Simulation summary

Compound  Space group  Case  Method  Remark  Result  experimental value
hexagonal CoO  -  -  HSE06  -  calculated E$_{gap}$ 2.25 eV  -
PS$_{2}$  P-3m1  -  r2SCAN+rVV10  -  enthalpy of formation -0.04 eV per atom  -
Rb5Ge2H4  P-1  -  r2SCAN  -  enthalpy of formation -0.12 eV per atom  -
barium aluminum silicide (BaAl$_{2}$Si$_{2}$)  Pnma  -  r2SCAN+rVV10  -  volume 23.2 Å³/atom  volume = 23.16 Å³/atom (298 K, diffraction)
AgBiTi2O6  Pmc21  -  optB86b-vdW  -  enthalpy of formation -2.30 eV per atom  -
Ba$_{6}$Pb$_{10}$Zr$_{5}$O$_{16}$Se$_{4}$S$_{6}$  I4/mmm  -  r2SCAN  -  net spin moment 0.00 μB/atom  -
silver indium tin selenide (AgInSnSe$_{4}$)  I-4  bands: hse06, direction: fastest, kelvin: 300, field: 100, length: 50  ensemble Monte Carlo (on r2SCAN's valleys corrected by HSE06)  -  transient electron drift velocity averaged over the initial 50 nm at 100 kV/cm 3.21 10⁷ cm/s; μ$_{e}$ along the field (Monte Carlo) 940 cm2/V·s  -
TiNbS3  P3m1  -  r2SCAN  -  current spin polarization (I$_{maj}$ − I$_{min}$)/(I$_{maj}$ + I$_{min}$) 0.00 %; ħω_p (minimum over directions) 0.59 eV; maximum plasma frequency over all directions 1.72 eV; ρλ 64.2 10⁻¹⁶ Ω m²; best-axis ρλ product 45.3 10⁻¹⁶ Ω m²; highest ρλ among the transport axes 386.8 10⁻¹⁶ Ω m²  -
In$_{2}$GaAlSiTe$_{4}$  P-3m1  -  r2SCAN+rVV10  -  shear modulus of elasticity 17 GPa; modulus of elasticity in tension 42 GPa  -
strontium titanium tungsten nitride (Sr$_{2}$TiWN$_{4}$)  P4mm  -  r2SCAN, from the optical spectrum  -  plasma frequency of the conduction electrons 3.44 eV  -
LaSb$_{9}$As  P4/nmm  -  r2SCAN+rVV10  -  hyperbolic window width ΔE 0.00 eV; C* (CIE L*C*h) 3; lightness L* 96; CIE a* -1; CIE 1976 colour parameter b* 2; smallest principal value of ħω_p 4.91 eV  -
NbGaSn2  I-42d  -  r2SCAN+rVV10  -  calculated E$_{gap}$ 0.00 eV  -
BeCr2O4  Fd-3m  temperature: 300  Boltzmann equation in PET-OMat, on a structure that the potential relaxed and DFT didn't  without scattering by spins  average lattice thermal conductivity at 300 K from the Boltzmann transport equation with a machine-learned potential 29.55 W m⁻¹ K⁻¹; BTE-calculated κ$_{latt}$ in the direction of easiest heat flow at 300 K (ML interatomic potential) 29.55 W m⁻¹ K⁻¹; lattice thermal conductivity along the least conductive direction at 300 K (BTE, machine-learned potential) 29.55 W m⁻¹ K⁻¹; ratio of maximum to minimum directional lattice thermal conductivity at 300 K from the Boltzmann transport equation with a machine learning interatomic potential 1.00; mean phonon thermal conductivity κ$_{ph}$ at 300 K for isotopically pure material (Boltzmann transport, machine-learned force field) 30.57 W m⁻¹ K⁻¹; MLIP lattice thermal conductivity in the a direction at 300 K from the phonon BTE 29.55 W m⁻¹ K⁻¹  -
LiCaCuGeS4  Pc  (010) surface  r2SCAN  -  specific surface energy 0.26 J/m^2  -
GeSi$_{2}$As  P-3m1  -  r2SCAN+D4  -  calculated E$_{gap}$ 0.43 eV  -
palladium bromide (PdBr$_{2}$)  Pnnm  temperature: 300  Boltzmann equation in r2SCAN+rVV10  relaxed again to a volume 8% smaller than its try's  average κ$_{L}$ at 300 K (BTE, r2SCAN) 1.71 W m⁻¹ K⁻¹; lowest principal lattice thermal conductivity at 300 K from the phonon Boltzmann equation with r2SCAN force constants 0.42 W m⁻¹ K⁻¹; lattice thermal conductivity anisotropy ratio κ$_{max}$/κ$_{min}$ at 300 K (BTE, r2SCAN) 10.16; average relative linewidth ⟨Γ/ω⟩ at 300 K from the r2SCAN phonon Boltzmann equation 4.12 %; fraction of the phonon thermal conductivity carried by interband tunneling at 300 K (r2SCAN BTE) 6.67 %  -
sodium barium copper sulfide (NaBa$_{2}$Cu$_{3}$S$_{5}$)  C2/m  -  r2SCAN  -  shear modulus of elasticity 25 GPa; modulus of elasticity in tension 64 GPa  -
(As2F2)(AsCl3)6  P-1  -  G0W0@r2SCAN  -  calculated minimum direct gap minus fundamental gap from G0W0, excluding exciton binding 0.00 eV  -
tungsten oxide (WO$_{3}$)  P2$_{1}$  (100) surface  r2SCAN  -  valence band maximum below the vacuum level 8.24 eV  -
LiAlSiS$_{4}$  I-4  -  r2SCAN  -  R(58.4 nm) from TDDFT 9 %; R(30.4 nm) from TDDFT 0.20 %; TDDFT absorption depth at 58.4 nm 21.8 nm; TDDFT absorption depth at 30.4 nm 382.9 nm  -
W$_{2}$Si$_{3}$As$_{3}$SeS$_{3}$  P-6  -  r2SCAN+D4  -  volume 21.6 Å³/atom  -
Nb$_{2}$AsSe  P-6m2  spin-orbit: if heavy  phonons alone in r2SCAN, at 300 K  -  r2SCAN electron-phonon resistivity at 300 K, SOC-corrected where applicable 18.08 μΩ·cm; electronic mean free path ℓ at T = 300 K from r²SCAN, with any spin–orbit coupling correction included 7.2 nm  -
AgCdSCl  P4/mmm  -  r2SCANh  -  volume 20.6 Å³/atom  -
barium terbium sulfide (BaTb$_{2}$S$_{4}$)  Pnma  -  r2SCAN+rVV10 with independent particles and HSE06's gap, at long wavelengths  -  IPA birefringence Δn(0) in the static limit 0.050; long-wavelength refractive index (IPA) 2.35  -